Q: What does r2SCAN+D4 give for alpha-Si3N4?
A: The cell volume per atom is 10.4 Å³/atom.
In experiments on Si3N4 (P31c), the volume is 10.49 Å³/atom (diffraction).

Q: What does GGA-PBEsol give for Ga3N2As (space group P3m1, trigonal) (-1% biaxial strain in the (0001) plane)?
A: The cell volume per atom is 14.5 Å³/atom.